Calculated properties

## InHf29N40 in Cm
r²SCAN results
computed band gap: 0.00 eV

## MgSiAs2 in Pna21
r²SCANh results
computed band gap: 2.23 eV
lab value: MgSiAs2 (I-42d): band gap = 1.83 eV

## NaSr(BF4)(SO4) in Pmmn
HSE06 results
computed band gap: 7.14 eV

## La₂NSeF in #11
HSE06 results
computed band gap: 2.85 eV